| Formula | Space group | Case | Functional | Cell volume per atom [Å³/atom] | measured |
|---|---|---|---|---|---|
| face-centered cubic titanium | - | - | DFT (LDA) | 16.0 | Ti (P63/mmc): volume = 17.66 Å³/atom (diffraction) |
| Hg3SeTe2 | C222 | - | Stillinger-Weber (force field) | 31.8 | - |
| Li8GeO6 | P6_3cm | +0.5% uniaxial strain along [1-100] | PET-OMat-S (machine-learned potential) | 9.6 | unstrained Li8GeO6 (P63cm): volume = 9.37 Å³/atom (diffraction) |
| rock-salt thallium chloride | - | - | DFT-PBE | 35.2 | TlCl (Pm-3m): volume = 29.68 Å³/atom (diffraction) |
| In4SeS3 | P1 | - | PBE+D3(BJ) | 23.9 | - |
| epsilon-indium monoselenide | P-6m2 | -0.8% biaxial strain in the (0001) plane | DFT (LDA) | 28.0 | - |
| CoFe | R-3m | - | DFT-PBEsol | 10.9 | CoFe (Pm-3m): volume = 11.66 Å³/atom (diffraction) |
| Ga4In4Se6TeS | Amm2 | - | DFT-PBE | 27.1 | - |
| PbCdAg2 | F-43m | - | LAK | 24.3 | - |
| delta-molybdenum mononitride | P6_3mc | - | DFT-r2SCAN | 10.1 | volume = 10.01 Å³/atom (diffraction) |
| tetradymite-type Sb2SeTe2 | R-3m | +0.8% biaxial strain in the (0001) plane | r²SCAN+D3(BJ) | 31.1 | unstrained Sb2SeTe2 (R-3m): volume = 30.32 Å³/atom (302 K, diffraction) |
| Zr2NC | R-3m | - | DFT-PBEsol | 12.3 | - |
| MgZn7Te8 | Pm | +2.4% uniaxial strain along [100] | PET-MAD-S 1.6 (machine-learned potential) | 29.4 | - |
| AlMoWNi | F-43m | - | DFT (LDA) | 13.8 | - |
| B6N5P | Cm | +2% biaxial strain in the (010) plane | r²SCAN+D3(BJ)-ATM | 7.0 | - |
| TiZrSrBaO6 | P4_2/mmc | - | DFT-r2SCAN | 13.4 | - |
| ordered Mg0.5Zn0.5Se | P3m1 | +1.5% uniaxial strain along [11-20] | PET-OMat-S+D3(BJ) (machine-learned potential) | 24.4 | - |
| GaCdInO4 | R3m | at 7.5 GPa | DFT-PBEsol | 12.2 | - |
| Li6MgCl8 | Fm-3m | - | SevenNet-0 (machine-learned potential) | 18.3 | - |
| NbZrSr2O6 | P4/mmm | at 4 GPa | PET-OMat-S (machine-learned potential) | 13.8 | - |
| HgPbS2 | R3m | - | DFT-PBE | 31.2 | - |
| CoCuYP2 | I-4m2 | -3% uniaxial strain along [001] | DFT-PBE | 14.3 | - |
| ordered Zr0.75Hf0.25O2 | P4/mmm | - | DFT (LDA) | 10.5 | - |
| Ba2TiTaO6 | P4/mmm | -1% biaxial strain in the (001) plane | SevenNet-l3i5 (machine-learned potential) | 13.6 | - |
| ZnLiCsF4 | P4/mmm | - | DFT-PBE | 17.2 | - |
| Ta2SrNaO6 | Cmmm | +2% biaxial strain in the (001) plane | LAK | 13.3 | - |
| Al2CuNi | P4/mmm | +1% uniaxial strain along [001] | DFT-r2SCAN | 12.3 | - |
| In4AuNi7 | P2/m | - | DFT-PBEsol | 13.9 | - |
| CuPt-ordered InP0.5As0.5 | - | - | PET-MAD-S 1.6+D3(BJ) (machine-learned potential) | 26.6 | - |
| NbPbO3 | Pm-3m | -1.2% biaxial strain in the (001) plane | DFT-PBEsol | 13.0 | - |
| Al7Cu3Co2Ru2 | P4mm | at 12 GPa | DFT-PBE | 12.1 | - |
| Li20ErGd2As6 | Fm-3m | - | PBE+U | 18.6 | - |